DFT results

compound & symmetry & system & theory & remark & result & measured \\
\hline
Ag₃In₂BiO₆ & C2/m, #12 & Sn replacing In, site fraction 1/6 & PBE & doubtful: it includes the strain energy of another functional's geometry & substitution energy 0.7 eV & - \\
lithium nitride hydride (110) & I4₁/a, #88 & slab thickness = 6.8 Å & HSE06@PBE & - & ionization energy 4.1 eV & - \\
Sn₃SiGe₄ & P-43m, #215 & P replacing Ge, P doping level: 6.25% & PBE & - & density of states within about 0.4 eV of the Fermi level 0.138 states/eV per atom & - \\
w-aluminum nitride (10-10) & - & slab thickness = 5.4 Å & HSE06+D3(BJ) & - & ionization energy 6.5 eV & AlN (P63mc): ionisation energy = 9.5 eV (air-exposed epitaxial film, unchanged after sputter and anneal, synchrotron ARUPS) \\
aluminum monoxycarbide (11-20) & R3m, #160 & slab thickness = 6.5 Å & PBE & - & electron affinity 4.6 eV & - \\
Hf₂CN & P-3m1, #164 & - & r2SCAN & - & lattice constant a 3.178 Å; lattice constant c 5.492 Å & - \\
Be₂GaTi₃ (10-10) & P-3m1, #164 & slab thickness = 14.6 Å & r2SCAN & - & work function 3.5 eV & - \\
Ba₂IrO₄ (001) & I4/mmm, #139 & slab thickness = 6.5 Å & r2SCAN & - & density of states within about 0.2 eV of the Fermi level 0.500 states/eV per atom & - \\
alpha-PtO2 & P-3m1 & Cl substituting for O, 1 in 18 & PBE+D3(BJ) & doubtful & net spin moment of the cell 0.406 μB; largest spin moment on one atom 0.071 μB & - \\
Rb₂Bi₃ & Fmmm, #69 & neutral vacancy on the Rb sublattice (10-fold site), 30-atom supercell & PBE & - & density of states within about 0.4 eV of the Fermi level 0.436 states/eV per atom & - \\
GeBiSbTe₄ & R3m, #160 & nanosheet, N = 2 layers & LDA & - & cleavage energy 0.4 J/m2 & - \\
rock-salt YSb & Fm-3m & (001) surface, 6.1 Å film & PBEsol & - & work function 4.0 eV & - \\
SrCa₂F₆ & - & (110) thin film, ~10 Å slab cut parallel to {111} of the cubic parent structure, with Cl occupying the outermost F sites & PBE & - & ionization energy 8.5 eV & - \\
Ti₂AlN & P6₃/mmc, #194 & neutral H at an interstitial site, 32-atom supercell, elemental reference states & LDA & doubtful: it includes the strain energy of another functional's geometry & defect formation energy -0.4 eV & - \\
RuIr (110) & P4/mmm, #123 & slab thickness = 7.6 Å & MACE-MPA-0 (machine-learned potential) & - & surface energy 2.8 J/m2 & - \\
Si₂GeSn & P3m1, #156 & C replacing Ge (next to 1 Si and 3 Sn), site fraction 1/8 & LDA & - & substitution energy 1.5 eV & - \\
Chevrel-phase Mo₆SnS₈ & - & - & PBEsol & doubtful & density of states within about 0.4 eV of the Fermi level 0.496 states/eV per atom & - \\
rock-salt NaBr & Fm-3m & (001) surface, 8.9 Å film & PBEsol & - & ionization energy 6.4 eV & - \\
SnSi₂ (100) & I-4m2, #119 & 4.1-Å-thick slab passivated with hydrogen & PBEsol & - & electron affinity 3.5 eV & - \\
beta-NaFeO2-type lithium gallium sulfide & - & - & HSE06@PBE & - & calculated smallest direct gap 4.075 eV & band gap = 4.15 eV \\
Ga₂AlInO₆ & Cm, #8 & - & PBE & - & hole mass (harmonic mean over directions) 3.323 m_e; energy of mixing from GaAlO3 and GaInO3 in the Cm structure -16.99 meV/atom & - \\
Hg3Zn3Se3Te2S & P31m & - & r²SCAN+D3(BJ) & - & longitudinal speed of sound in a polycrystal 3.442 km/s; transverse speed of sound in a polycrystal 1.679 km/s; elastic Debye temperature 187.8 K & - \\
MgCdAl₄S₈ & F-43m, #216 & - & PET-OMAD-S (machine-learned potential) & - & energy of formation -1.1 eV/atom & - \\
lautite (CuAsS) & Pnma, #62 & (010) face, slab thickness = 3.8 Å & PBE & - & surface energy 0.3 J/m2 & - \\
SnGeSSe & R3m, #160 & - & PBEsol & without LO-TO splitting & top optical phonon 204 cm-1 & - \\
Li₂TaNbO₆ & R3, #146 & - & PBEsol & - & volume 11 Å³/atom & - \\
Sn₂F₃I & Cmcm, #63 & - & HSE06@PBE & - & calculated smallest direct gap 3.179 eV & - \\
ilmenite-type lithium tantalate & R-3, #148 & - & MACE-MPA-0 (machine-learned potential) & - & volume 12 Å³/atom & LiTaO3 (R3c): volume = 10.57 Å³/atom (293 K, diffraction) \\
Pt₄RuIrNi₂Si₈ & Cm, #8 & - & LDA & doubtful: it includes the strain energy of another functional's geometry & energy of mixing from Pt2IrNiSi4 and Pt2RuNiSi4 in the Pm structure 0.458 meV/atom & - \\
ThCr2Si2-type BaRh₂As₂ & - & neutral vacancy on the As sublattice, 25-atom supercell & PBEsol & - & mean outward shift of the defect site's first shell of neighbours -0.017 Å; largest shift of a host atom 0.084 Å & - \\
RuGe & Pm-3m, #221 & neutral O at an interstitial site, 32-atom simulation cell, Ru-rich chemical potentials & SevenNet-0 (machine-learned potential) & - & defect formation energy 0.2 eV & - \\
L21 LuCu₂In (110) & - & slab thickness = 9.1 Å & PBEsol & - & calculated band gap 0.0 eV & - \\